Computed values

compound  symmetry  case  theory  remark  result  experiment
GeReS2Se2  P3m1  -  rev-vdW-DF2  -  DOS within ~0.2 eV of E$_F$ 0.635 states/eV per atom; near-E$_F$ spin polarization 60.24 %; largest single-site spin moment (m$_{max}$) 0.669 Bohr magnetons  -
In3GaAl2N6  P3m1  -2.4% biaxial strain in the (11-20) plane  PBEsol  -  orientationally averaged effective hole mass (harmonic average) 0.381 mₑ; ΔE vs. the undeformed cell 14.26 meV/atom; avg. in-plane stress (+ = tension) -7.109 GPa  -
In$_3$PSb$_2$  P3m1  -  PBE  doubtful: it includes the strain energy of another functional's geometry  E$_{form}$ -0.11 eV per atom  -
Ge$_7$Si$_5$  P3m1  -  PET-OMat-S (machine-learned potential)  -  average volume per atom 22.3 A^3/atom  -
GaAlP2  R3m  -1.2% biaxial strain in the (0001) plane  CHGNet 0.3.0 (machine-learned potential)  -  average volume per atom 20.7 A^3/atom  -
MoFe$_2$Al  I4/mmm  (001) plane strained biaxially by +2.25%  PBEsol  -  a-axis lattice constant 4.231 Å; c 5.602 Å; crystallographic density D$_x$ 7.770 g/cm³; ⟨d$_{NN}$⟩ 2.537 Å; minimum first-shell coordination distance d$_{min}$ of Fe 2.537 Å; maximum first-shell bond length around iron 2.537 Å  -
ZrTi7N8  C2/m  -  PET-OMat-S (machine-learned potential)  -  K$_0$ 265 GPa  -
half-Heusler LuNiBi  F$\bar{4}$3m  (001) plane strained biaxially by -0.5%  PBE  without LO-TO splitting  highest Γ-point phonon frequency 172 cm⁻¹  -
InAlAsSb  P3m1  -  MACE-MPA-0 (machine-learned potential)  -  lowest q = 0 optical phonon frequency ν$_{opt}$ (minus sign if imaginary) 49.60 cm⁻¹  -
AlBAs2  P3m1  -  PBE+D3  -  average volume per atom 18.4 A^3/atom  -
Rb2PbO3  Cmc21  -  HSE06@PBE  -  theoretical bandgap energy 2.58 eV  -
omega-phase titanium  -  -  PET-OMat-S (machine-learned potential)  -  average volume per atom 17.1 A^3/atom  Ti (P63/mmc): volume 17.64 Å³/atom (diffraction)
rodolicoite (ferric orthophosphate)  -  -  HSE03  not the ground state  largest single-site spin moment (m$_{max}$) 3.905 Bohr magnetons  FePO4 (Pnma): ordered moment 4.15 μB (for Fe, at 2 K, by neutron diffraction, on a powder)
SnSi$_3$O$_8$  Cmmm  -  SevenNet-0+D3(BJ) (machine-learned potential)  -  average volume per atom 8.9 A^3/atom  -
Ga$_2$PI  R3m  -  GW (G0W0@PBEsol)  -  theoretical minimum direct band gap 1.394 eV  -
Ge5Si3  P3m1  at 4 GPa  PBE  -  a-axis lattice constant 3.919 Å; c 12.88 Å; crystallographic density D$_x$ 4.336 g/cm³; ⟨d$_{NN}$⟩ 2.392 Å; minimum first-shell coordination distance d$_{min}$ of Si 2.358 Å; maximum first-shell bond length around silicon 2.399 Å  -